DFT results

HSE06 run on orthorhombic GeS (germanium monosulfide) in Cmcm, #63 finished: ion-clamped dielectric constant = 16.9, index of refraction (n) = 4.11, n_max − n_min = 1.543, reflectance R (hν < E_g) = 0.370, optical polarizability = 8.05 Å³ per formula unit; vs measured: GeS (Pnma): electronic permittivity 14.8 (along c), refractive index 3.267 (at 589 nm)
r2SCAN run on Mg3Nb6O11 in P-3m1 finished: mean on-site force constant Φ_ii of Mg = 177 N/m, mean on-site force constant Φ_ii of Nb = 408 N/m, mean on-site force constant Φ_ii of O = 203 N/m
r2SCAN run on benitoite-type BaTiSi3O9 finished: maximum longitudinal piezoelectric stress coefficient = 0.01 C/m2, maximum d_33 over all directions = 0.1 pC/N, maximum shear piezoelectric coefficient d = 0.2 pC/N, absolute hydrostatic piezoelectric constant d_h = 0.0 pC/N, longitudinal piezoelectric g constant maximised over direction = 0.9 mV m/N, highest electromechanical coupling constant K² (thickness mode) = 0.0 %
HSE06+SOC run on rhombohedral Y2AgF7 in R-3m, #166, negative charge carriers (e⁻) finished: (PF/τ)_max (300 K) = 4.3 ×10¹⁰ W/(m K² s), (PF/τ)_max (600 K) = 10 ×10¹⁰ W/(m K² s), (PF/τ)_max (900 K) = 16 ×10¹⁰ W/(m K² s)
r2SCAN run on Ta4Rh5Sb5 in I-4, at 600 K finished: cubic force at classical thermal amplitudes (% of harmonic) = 17, percentage contribution of four-phonon processes to the scattering of heat-carrying phonons = 4, coherence contribution to lattice thermal conductivity in percent = 4
r2SCAN+SOC run on zircon-type terbium arsenate, p-type carriers finished: thermoelectric power (TEP) at room temperature with doping of 1e+18 per cubic centimetre = 756 μV/K, thermoelectric power (TEP) at room temperature with doping of 1e+19 per cubic centimetre = 558 μV/K, thermoelectric power (TEP) at room temperature with doping of 1e+20 per cubic centimetre = 363 μV/K, thermoelectric power (TEP) at room temperature with doping of 1e+21 per cubic centimetre = 182 μV/K
r2SCAN+SOC run on Ag2HgSnTe2S2 in C2 (remark: The undoped crystal's own electrons and holes change the coefficient by 10 μV/K or more up to 10¹⁸ per cm³ at 300 K, up to 10¹⁹ at 600 K and up to 10²⁰ at 900 K, and the second set's often at heavier doping and lower temperature too. Those values, of which some even have their sign reversed, hang on the gap, and on giving electrons and holes the same relaxation time. r2SCAN usually makes a gap too narrow. HSE06 gives these bands a gap of 0.58 eV) finished: intrinsic S at room temperature along the principal axis with the smallest σ = -237 μV/K, intrinsic S at T = 600 K along the principal axis with the smallest σ = -130 μV/K, intrinsic S at T = 900 K along the principal axis with the smallest σ = -106 μV/K
HSE06+SOC run on α-silver antimony sulfide in C2/c, #15, negative charge carriers (e⁻) finished: thermoelectric power (TEP) at 600 K with doping of 1e+18 per cubic centimetre = -606 μV/K, thermoelectric power (TEP) at 600 K with doping of 1e+19 per cubic centimetre = -408 μV/K, thermoelectric power (TEP) at 600 K with doping of 1e+20 per cubic centimetre = -215 μV/K, thermoelectric power (TEP) at 600 K with doping of 1e+21 per cubic centimetre = -49 μV/K
r2SCAN run on Co2Si-type Pd2Sn finished: T_c using a Morel–Anderson pseudopotential μ* of 0.10 = 0.22 K, T_c using a Morel–Anderson pseudopotential μ* of 0.16 = 0.00 K
r2SCAN+U run on triclinic MnNbF6 in P-1, #2 finished: net magnetization = 0.00 Bohr magnetons per atom
r2SCAN run on tetragonal BeCdSi2As4 in I-4, #82 (remark: signs depend on the cell's orientation) finished: piezoelectric charge coefficient d14 = 1.3 pC/N, piezoelectric charge coefficient d15 = -0.2 pC/N, piezoelectric charge coefficient d31 = 0.4 pC/N, piezoelectric charge coefficient d36 = 2.5 pC/N
r2SCAN run on Au2HfIn in Fm-3m finished: T_c using a Morel–Anderson pseudopotential μ* of 0.10 = 0.67 K, T_c using a Morel–Anderson pseudopotential μ* of 0.16 = 0.17 K
r2SCAN run on monoclinic Ba2YCu5S6 in C2/m, #12 finished: mean on-site force constant Φ_ii of Ba = 68 N/m, mean on-site force constant Φ_ii of Y = 128 N/m, mean on-site force constant Φ_ii of Cu = 69 N/m, mean on-site force constant Φ_ii of S = 113 N/m
r2SCAN run on monoclinic Sr9Cu2Zn4O14 in C2/m, #12 finished: ε_s = 12.5
r2SCAN run on monoclinic Sr3Al2P4 in C2/c, #15 finished: √⟨u_a²⟩ of Sr at 298 K = 0.098 angstrom, b-axis RMS displacement of Sr at 298 K = 0.093 angstrom, r.m.s. amplitude of thermal vibration of Sr along the c-axis at T = 298 K = 0.120 angstrom, √⟨u_a²⟩ of Al at 298 K = 0.087 angstrom, b-axis RMS displacement of Al at 298 K = 0.082 angstrom, r.m.s. amplitude of thermal vibration of Al along the c-axis at T = 298 K = 0.090 angstrom
r2SCAN run on monoclinic Ag2Al2SeS3 in C2, #5 finished: wavenumber ν̃ of the most intense IR line = 438 cm-1, integrated intensity of the strongest infrared absorption band = 736 km/mol, total IR intensity = 2773 km/mol, maximum polar-mode LO frequency ω_LO = 486 cm-1